First-principles data

| formula | space group | case | functional | remark | result | observed |
|---|---|---|---|---|---|---|
| praseodymium gold phosphide Pr2AuP3 | No. 62 | (110)-oriented surface | DFT (r2SCAN) | - | surface energy 0.95 J/m2 | - |
| Ti2ZnGa3 | Cmmm | (010) surface | DFT (r2SCAN) | - | surface energy 1.51 J/m2 | - |
| HfGeO4 | I41/a | - | hybrid DFT (HSE06) | - | theoretical least direct gap 6.37 eV; theoretical band gap with spin-orbit coupling 6.20 eV | - |
| TiRhCu2 intermetallic | No. 139 | (111)-oriented surface | r2SCAN+rVV10 | - | work function 4.56 eV | - |
| α-Sr3(PO4)2 | No. 166 | - | DFT (r2SCAN) | - | formation energy -3.17 eV/atom | formation enthalpy = -980 kcal/mol, or -3.27 eV/atom (298 K) |
| lead bismuth selenide PbBi2Se4 | No. 166 | - | the RPA on parting layers (on PBEsol's orbitals, with r2SCAN+rVV10's spacing and relaxation) | - | exfoliation energy by the RPA 16.7 meV/Å² | - |
| europium gadolinium palladium phosphide EuGdPd2P2 | No. 194 | H interstitial (H_{i}) | DFT (r2SCAN) | - | binding energy of one added H atom -0.12 eV; volume that one added H atom takes up 3.3 Å³; change of the cell's net moment with one H atom added 0.19 μB | - |
| orthorhombic AgAlO2 | - | - | r2SCAN+rVV10 | - | volume 12.6 Å³/atom | volume = 12.73 Å³/atom (diffraction) |
| vanadium carbide V2C | No. 60 | C interstitial (C_{i}) | DFT (r2SCAN) | - | binding energy of one added C atom 0.60 eV; volume that one added C atom takes up 4.2 Å³; change of the cell's net moment with one C atom added 0.00 μB | - |
| lithium copper germanide Li2CuGe2 | No. 166 | (10-11)-oriented surface | DFT (r2SCAN) | perhaps lowered by a distortion | surface energy 0.26 J/m2 | - |
| Bi8 O28 Pb1 Si7 | No. 8 | - | DFT (r2SCAN) | - | volume 14.2 Å³/atom | - |
| Ti6Cr7 intermetallic | No. 166 | - | DFT (PBEsol) | - | volume 13.5 Å³/atom | - |
| Ga24Al7BN32 | P1 | - | r2SCANh | - | magnetic moment 0.00 μB/atom | - |
| indium bismuth selenide In2BiSe | No. 164 | (10-10)-oriented surface | r2SCAN+rVV10 | - | work function 4.40 eV | - |
| cobalt aluminum silicide Co3Al3Si4 | No. 229 | (211)-oriented surface, nonmagnetic calculation | DFT (r2SCAN) | - | surface energy 1.75 J/m2 | - |
| D023 MnPd3 | No. 139 | (114)-oriented surface | RPBE | on (114), next to Mn and Pd | barrier to splitting adsorbed O2 in RPBE 0.301 eV; energy of O2's fragments side by side in RPBE -2.30 eV | - |